First-principles data

| formula | space group | case | method | remark | calculated band gap [eV] | lab value |
|---|---|---|---|---|---|---|
| W₂AuAl₅ | P4/mmm | - | LDA | - | 0.0 | - |
| ordered In₀.₅Ga₀.₅Se | I222 | - | PBE | doubtful: the gap is so narrow that the bands may be crossed or inverted | 0.1 | - |
| Nb₃VCN₃ | Pmm2 | - | PBE+SOC | - | 0.0 | - |
| OsBC | P6̄m2 | lattice fixed to that of CoBC | PBE | - | 0.0 | - |
| CdHfBr₆ | R3 | - | PBE0@PBE | - | 4.9 | - |
| hexagonal gadolinium sesquioxide | - | - | PBE | - | 3.0 | Gd2O3 (Ia-3): band gap = 5.4 eV (at an unstated temperature) |
| ordered Sc₀.₂₅Al₀.₇₅N | P4̄3m | - | MS2 | - | 3.5 | - |
| ordered Cd₀.₂₅Zn₀.₇₅O | Cm | lattice fixed to that of MgZn₃O₄ | HSE06@PBE | - | 2.1 | Cd0.25Zn0.75O (alloy, P63mc): band gap = 2.46 eV (film, near-band-edge luminescence) |
| KAg₂AsO₄ | I4̄2m | - | HSE06@PBE | - | 1.7 | - |
| TaRuCo₂ | P4/mmm | - | PBE | - | 0.0 | - |
| cubic strontium zirconium trioxide | - | - | GLLB-SC | - | 6.4 | - |
| HgZnSSe | P4/mmm | - | r2SCAN | - | 0.0 | - |
| B₄N₃P | Pmm2 | - | PBE | - | 0.3 | - |
| SrSnHf₂O₆ | P4/mmm | at 2 GPa | HSE06@PBE | - | 4.2 | - |
| ordered Ge₀.₅Si₀.₅O₂ | C222₁ | (010) biaxial strain, ε = -1% | HSE06+D3(BJ) | - | 6.3 | - |
| diindium trisulfide | R3̄m | (0001) biaxial strain, ε = -0.75% | HSE06@PBE | - | 1.3 | unstrained In2S3 (beta, tetragonal, I41/amd): band gap = 2.0 eV (single crystal, optical absorption) |